Computed values

With r2SCAN+rVV10, we obtain for GaVI3 (space group R3c) a net magnetic moment μ of 0.60 μB/atom. With HSE06, we obtain for Wadsley–Roth Nb₉VO₂₅ a calculated band-gap energy of 3.51 eV. When Ca3Ga3TaSi2O14 (P321) is measured, the density is 4.63 g/cm³ (langasite type, single crystal, 298 K). Calculations on catangasite (Ca₃Ga₃TaSi₂O₁₄) with r²SCAN yield a volumetric mass density of 4.64 g/cc, an E_compound − E_competing phases of 4 meV per atom and an E_coh of 6.03 eV/atom. Experimentally, Sr4Bi6Se13 (P21/m) has a volume of 28.90 Å³/atom (293 K, diffraction). With r2SCAN+rVV10, we obtain for Sr4Bi6Se13 (space group P21/m) a mean atomic volume of 29.0 Å³ per atom. With r²SCAN, we obtain for the Tb-Ga compound Tb₄Ga₁₃ (space group Im3̄m) (elements: metals) a lowest E_f (antisite pair) of 2.70 eV. With RPBE, we obtain for LiYTe₅ (lithium yttrium telluride) (space group Cmcm) (compare: mixture) a RPBE equilibrium volume of 38.01 Å³ per atom and a RPBE formation energy of -0.718 eV/atom. Calculations on the (10-10) surface of Ti2BN (space group P63mc) with r²SCAN yield a work function Φ of 3.57 eV. Calculations on Ni6IrSb (space group Fm-3m) with r²SCAN yield a mean atomic volume of 12.1 Å³ per atom. With optB86b-vdW, we obtain for BaSr₂As₂S₆ (space group Cc) a net magnetic moment μ of 0.00 μB/atom. Calculations on the (010) surface of Ba₃Sn(PF₆)₈ (space group Amm2) with r2SCAN+rVV10 yield a surface energy γ of 0.32 J m⁻². With HSE06, we obtain for NbMnSi (niobium manganese silicide) (space group P6̄2m) (remark: the magnetic order is undecided) a largest atomic magnetic moment of 3.67 μ_B, a volume magnetization μ0M of 0.85 T and an energy advantage of parallel spin alignment over the best alternative arrangement of 34 meV per magnetic atom. Calculations on BaThAlP₃ (barium thorium aluminum phosphide) (space group Cmcm) with DD-r2SCANH with spin-orbit coupling yield a calculated band-gap energy of 1.25 eV. Calculations on Zr₃Ti₆SbO₂₀ (space group P2) with DD-r2SCANH with spin-orbit coupling yield a calculated band-gap energy of 2.32 eV. With r2SCAN+rVV10, we obtain for Cu₂NiCoTe₈ (copper nickel cobalt telluride) (space group P3̄m1) a mean atomic volume of 22.7 Å³ per atom. With PBEsol, we obtain for Ag2ZnF4 (space group Pbam) a mean atomic volume of 12.9 Å³ per atom. With r2SCAN+U, we obtain for Ba₂GaV₂O₉ (barium gallium vanadium oxide) (space group P2₁/m) a largest atomic magnetic moment of 0.75 μ_B, a volume magnetization μ0M of 0.00 T and an energy advantage of parallel spin alignment over the best alternative arrangement of -3 meV per magnetic atom. Calculations on Hf4Ta4GeSi8As3SeS3 (space group P4mm) with a learned potential, on slabs that it relaxed and DFT didn't yield an area-weighted surface energy of the Wulff shape (MLIP-relaxed slabs, no DFT relaxation) of 1.03 J m⁻², a percentage area of the dominant form in the equilibrium habit, from slabs optimised with a machine-learned interatomic potential and not DFT of 62 %, a flatness of the Wulff polyhedron based on surface slabs relaxed only with a machine-learned force field of 3.46, an elongation of the equilibrium crystal shape from slabs relaxed with a machine-learned potential rather than DFT of 1 and a sphericity of the equilibrium crystal shape from slabs relaxed with a machine-learning potential rather than DFT of 0.72. With PBEsol, we obtain for CsSc₄FeIrTe₂ (space group P4/mmm) a formation energy from the elements of -0.86 eV/atom. With HSE06, we obtain for NaPr2RuO6 (space group P21/c) (remark: 4f levels left out) a calculated minimum direct energy gap of 2.86 eV. With r²SCAN, we obtain for Li₁₇GdTa₁₈CO₃₅ (space group Cm) a bulk modulus K of 176 GPa. Calculations on Sc₂HfN₃ (scandium hafnium nitride) (space group P3̄m1) with r2SCAN, for its lowest face yield a surface formation energy per unit area of 1.52 J m⁻² and a WF of 2.02 eV. With r²SCAN, we obtain for Co2IrPt2 (space group R-3m) a net magnetic moment μ of 0.00 μB/atom. With r2SCAN+rVV10, we obtain for the (101̄0) surface of 1T-MoS₂ (remark: perhaps lowered by a distortion) a surface energy γ of 0.30 J m⁻². Calculations on Ni₃₁MnO₃₂ (nickel manganese oxide) (space group Pmmm) with r2SCAN+U yield a largest atomic magnetic moment of 4.17 μ_B, a volume magnetization μ0M of 0.06 T and an energy advantage of parallel spin alignment over the best alternative arrangement of -107 meV per magnetic atom.